Within GFN1-xTB (tight binding), Ga4P3As (P3m1) (+1% biaxial strain in the (11-20) plane) is found to have an atomic volume of 23.2 Å³ per atom.

TaWCu2 (Pm, #6) was studied in DFT (r2SCAN), where its atomic volume equals 14.2 Å³ per atom.

AgCuMgSnTe4 (I-4, #82) (uniaxially strained by -2% along [001]) was studied in r2SCAN+D3(BJ)-ATM, where its atomic volume equals 31.1 Å³ per atom.

Within GAM, LaPdMnGe2 (I-4m2, #119) (-1% (110) biaxial strain) is found to have an atomic volume of 19.8 Å³ per atom.

Within BEEF-vdW, Ti3Mo2 (R-3m) is found to have an atomic volume of 16.3 Å³ per atom.

Within SevenNet-l3i5 (machine-learned potential), Ag2HgSnSe4 (I-42m) is found to have an atomic volume of 29.3 Å³ per atom. Measurements on Ag2HgSnSe4 (Pmn21) find a volume of 27.13 Å³/atom (diffraction).

Within DFT (r2SCAN), HfZr3O (Pm-3m, #221) is found to have an atomic volume of 18.6 Å³ per atom.

Within r2SCAN-L, Pt5In (C2/m) is found to have an atomic volume of 16.3 Å³ per atom.

Within optPBE-vdW, ZrTiTe6 (Pm, #6) is found to have an atomic volume of 29.7 Å³ per atom.

Within SevenNet-l3i5 (machine-learned potential), TiNbAu (P4/nmm, #129) is found to have an atomic volume of 17.6 Å³ per atom.

MoPd (Pmma, #51) was studied in rVV10, where its atomic volume equals 15.7 Å³ per atom.

Within DFT (r2SCAN), KYSSe (R3m, #160) is found to have an atomic volume of 27.4 Å³ per atom.